Simulation summary

We ran GGA-PBEsol on the (11-20) surface plane of GaAlNAs in R3m, #160 (7.0 Å film) and found that its ionization energy is 4.88 eV.

We ran LDA (VWN) on a nanosheet of 1T-PtSe<sub>2</sub> in P-3m1, #164 (3 layers) (remark: doubtful: the gap is so narrow that the bands may be crossed or inverted) and found that its calculated band gap is 0.04 eV. When PtSe2 (1T, P-3m1) is measured, the band gap is 1.95 eV (monolayer, film, scanning tunnelling spectroscopy).

When a neutral S interstitial in Cd2SSe in P3m1 (36-atom cell, from the pure elements) is calculated with GGA-PBEsol, the energy of formation is 1.36 eV.

When Na2Ag3Cl5 in C2/m is calculated with GGA-PBEsol, the incompressibility is 41 GPa.

When rocksalt MgO is calculated with PBE0@PBE, the calculated band gap is 6.87 eV. When it is measured, the band gap is 7.67 eV (rocksalt, direct).

When YMnAs<sub>2</sub> in P4/nmm, #129 is calculated with GGA-PBE, the density of states N(E) averaged over approximately E<sub>F</sub> ± 0.2 eV is 0.420 states/eV per atom, the spin polarization around the Fermi energy is 1.53 % and the highest spin magnetic moment among all atomic sites is 1.875 Bohr magnetons.

When germanium on the phosphorus site in Ga<sub>4</sub>N<sub>3</sub>P in P3m1, #156 (1 in 4) is calculated with GGA-PBE, the lattice parameter a is 3.350 Å, the c lattice constant is 11.39 Å, the mean distance between the dopant and its 4 nearest neighbours is 2.368 Å and the volume change per atom is 0.422 %.

We ran GGA-PBE on Li<sub>2</sub>CuO<sub>2</sub> in Immm, #71 and found that its density of states N(E) averaged over approximately E<sub>F</sub> ± 0.2 eV is 0.614 states/eV per atom.

We ran GGA-PBEsol on phosphorus on the silicon site (site 5 of 9) in Ge<sub>5</sub>Si<sub>9</sub> in Imm2, #44 (5.56% P) (remark: doubtful) and found that its total magnetic moment per cell is 0.071 Bohr magnetons and its highest spin magnetic moment among all atomic sites is 0.005 Bohr magnetons.

When Ge3Sn3N8 in Pm is calculated with MACE-MPA-0 (machine-learned potential), the formation energy per atom is 0.09 eV per atom.

When a neutral oxygen vacancy defect (next to 2 Sb and 1 Ta) in TaSbO<sub>5</sub> in Pm, #6 (28-atom cell) is calculated with GGA-PBEsol, the mean radial displacement of the defect's first coordination shell (positive outward) is 0.029 Å and the max. displacement of host atoms is 0.358 Å.

When the (11-20) surface plane of Li<sub>4</sub>Ag<sub>2</sub>InBi in R3m, #160 (4.6 Å film) is calculated with RPBE, the vacuum work function is 3.09 eV.

When the (110) surface plane of Si<sub>2</sub>CGe in Pmc2<sub>1</sub>, #26 (15.1 Å film) is calculated with GGA-PBE, the surface energy per unit area is 0.50 J/m^2.

When the (001) surface of Mn2Ru3 in Immm (19.9 Å film) is calculated with GGA-PBE (remark: not the ground state), the density of states N(E) averaged over approximately E<sub>F</sub> ± 0.2 eV is 1.233 states/eV per atom, the spin polarization around the Fermi energy is 8.39 % and the highest spin magnetic moment among all atomic sites is 2.098 Bohr magnetons.

When the (010) surface plane of Ta<sub>3</sub>B<sub>4</sub> in Immm, #71 (6.5 Å film) is calculated with GGA-PBE, the vacuum work function is 4.62 eV.

When In<sub>4</sub>NSbAs<sub>2</sub> in P1, #1 is calculated with GGA-PBE, the density of states N(E) averaged over approximately E<sub>F</sub> ± 0.4 eV is 0.207 states/eV per atom.